Ir2In2B (No. 71), at p = 3 GPa
functional: AM05
mean density of states in a window of roughly ±0.2 eV centred on EF: 0.319 states/eV per atom

NiAlGe (No. 216)
functional: DFT-PBEsol
mean density of states in a window of roughly ±0.2 eV centred on EF: 0.340 states/eV per atom
Fermi-surface average of vF: 8.987 10⁵ m/s

PdPt7Ge2 (No. 8)
functional: DFT-PBEsol
remark: doubtful
mean density of states in a window of roughly ±0.2 eV centred on EF: 0.572 states/eV per atom

Zr3SiSe (No. 63)
functional: rSCAN
mean density of states in a window of roughly ±0.2 eV centred on EF: 0.472 states/eV per atom

Cu2Sb-type manganese aluminum germanide, at p = 5 GPa
functional: DFT-r2SCAN
mean density of states in a window of roughly ±0.2 eV centred on EF: 0.302 states/eV per atom
spin polarisation of the electronic states near the Fermi level: 43.55 %
maximum local spin moment: 2.492 μB
measured: MnAlGe (P4/nmm) at ambient pressure: ordered moment 1.4 μB (powder, for Mn, neutron diffraction)

Mo2AlSb3 (No. 115), same cell size and shape as Nb2AlSb3
functional: optB88-vdW
mean density of states in a window of roughly ±0.2 eV centred on EF: 0.914 states/eV per atom

La4Ag2O (No. 139)
functional: DFT-HSE06
mean density of states in a window of roughly ±0.2 eV centred on EF: 0.665 states/eV per atom
VRH shear modulus G: 19.54 GPa
Young's modulus E in the Hill approximation: 52.83 GPa
elastic tensor component C11: 89.72 GPa
elastic tensor component C12: 36.79 GPa
elastic tensor component C13: 49.11 GPa

Ca2La4Mn2ON (No. 139)
functional: DFT (LDA)
mean density of states in a window of roughly ±0.2 eV centred on EF: 1.193 states/eV per atom
spin polarisation of the electronic states near the Fermi level: -24.21 %
maximum local spin moment: 3.733 μB

Ti4N3 (No. 65), -2.25% strain applied along the [010] axis
functional: WC
mean density of states in a window of roughly ±0.2 eV centred on EF: 0.503 states/eV per atom

MnIrTe (No. 216)
functional: DFT-r2SCAN
mean density of states in a window of roughly ±0.2 eV centred on EF: 0.438 states/eV per atom
Fermi-surface average of vF: 5.133 10⁵ m/s
spin polarisation of the electronic states near the Fermi level: 79.56 %
VRH shear modulus G: 31.69 GPa
Young's modulus E in the Hill approximation: 87.85 GPa
elastic tensor component C11: 166.9 GPa

Ru3Al (No. 225), same cell size and shape as Fe3Al
functional: TM
mean density of states in a window of roughly ±0.2 eV centred on EF: 0.953 states/eV per atom
Fermi-surface average of vF: 2.235 10⁵ m/s

Ag2Cu3 (No. 12)
functional: SG4
mean density of states in a window of roughly ±0.2 eV centred on EF: 0.287 states/eV per atom

YTiHfIr2 (No. 119)
functional: HSE12
mean density of states in a window of roughly ±0.2 eV centred on EF: 0.679 states/eV per atom

Pd2B (No. 12)
functional: DFT-r2SCAN
mean density of states in a window of roughly ±0.2 eV centred on EF: 0.340 states/eV per atom

ordered In0.5AlGa0.5NSb (No. 6)
functional: DFT-HSE06
mean density of states in a window of roughly ±0.2 eV centred on EF: 0.112 states/eV per atom
VRH shear modulus G: 37.83 GPa
Young's modulus E in the Hill approximation: 99.09 GPa
Voigt-Reuss-Hill Poisson ratio ν_VRH: 0.310
longitudinal sound speed in the polycrystalline material: 5.033 km/s
vt (polycrystal): 2.642 km/s

Ta3W (No. 63)
functional: MS-B86bl
mean density of states in a window of roughly ±0.2 eV centred on EF: 0.992 states/eV per atom